Simulation summary

Q: What does r²SCAN give for NiCo8S8 (Fm-3m)?
A: The volume per atom is 13.9 Å³/atom.

Q: What does r²SCAN give for cubic Sc-Mg-Ag compound ScMg2Ag (F-43m)?
A: The volume per atom is 20.1 Å³/atom.

Task: estimate the r2SCAN+rVV10 result for C7H8O2S2 (P21/c).
Answer: volume per atom 9.8 Å³/atom

Q: What does r²SCAN give for tetragonal Ca-Ni-Zn compound CaNi2Zn4 (I4/mmm)?
A: The volume per atom is 14.5 Å³/atom.

Q: What does r2SCAN+U+rVV10 give for triclinic MnH10As4O16 (P-1)?
A: The volume per atom is 10.5 Å³/atom.

Task: estimate the r2SCAN+rVV10 result for monoclinic C9H25IN3NaO (C2/m).
Answer: volume per atom 9.2 Å³/atom

Task: estimate the r²SCAN result for La6Au2In (Immm).
Answer: volume per atom 32.9 Å³/atom

Q: What does r²SCAN give for monoclinic strontium tungsten oxide Sr5W3O14 (Cc)?
A: The volume per atom is 14.3 Å³/atom.

Q: What does r²SCAN give for orthorhombic Na-Tl compound NaTl (Cmcm)?
A: The volume per atom is 29.4 Å³/atom.
Measurements on NaTl (Fd-3m) find a volume of 25.97 Å³/atom (diffraction).

Q: What does r2SCAN+rVV10 give for Cs3Pm2TmTe6 (C2/m)?
A: The volume per atom is 39.6 Å³/atom.

Q: What does r²SCAN give for Sc5AuIn4 (P4/mmm)?
A: The volume per atom is 21.8 Å³/atom.

Q: What does r²SCAN give for RuPdP (F-43m)?
A: The volume per atom is 14.3 Å³/atom.